Calculated properties

Task: estimate the WC result for AuSbAs [P2_13, No. 198] (in the AuBiAs lattice).
Answer: calculated band gap 0.00 eV

Task: estimate the DFT-r2SCAN result for Ag2GeSiTe4 [Fmm2].
Answer: calculated band gap 0.17 eV

Q: What does GW (G0W0@PBEsol) give for SrSnO3 [Imma, No. 74]?
A: The calculated band gap is 3.43 eV.
Experimentally, SrSnO3 (Pnma) has a band gap of 4.1 eV.

Q: What does DFT-PBEsol give for Ti5In4 [I4/mmm, No. 139] (under +6.75% shear between [100] and [001])?
A: The calculated band gap is 0.00 eV.

Task: estimate the DFT (LDA) result for In4Al3As4P3 [R3m, No. 160] (at 1.5 GPa).
Answer: calculated band gap 0.55 eV

Q: What does HSE12s give for MgCu2SiS2Se2 [C2, No. 5]?
A: The calculated band gap is 2.76 eV.

Q: What does vdW-DF-cx give for Nb6MoPd [Pmmm, No. 47]?
A: The calculated band gap is 0.00 eV.

Task: estimate the DFT-HSE06 result for Cs2RbAsF6 [Fm-3m, No. 225] (under biaxial strain of +1.2% in the (110) plane).
Answer: calculated band gap 5.72 eV

Q: What does WC give for TiVNbN3 [P3m1, No. 156]?
A: The calculated band gap is 0.00 eV.

Task: estimate the DFT-HSE06 result for monoclinic ZrO2.
Answer: calculated band gap 5.30 eV
In the lab, ZrO2 (P21/c) shows a band gap of 5.3 eV.

Task: estimate the LAK result for TaNbS5 [Pm, No. 6].
Answer: calculated band gap 0.00 eV

Q: What does DFT-HSE06 give for Rb2NaP [P6_3/mmc, No. 194]?
A: The calculated band gap is 0.84 eV.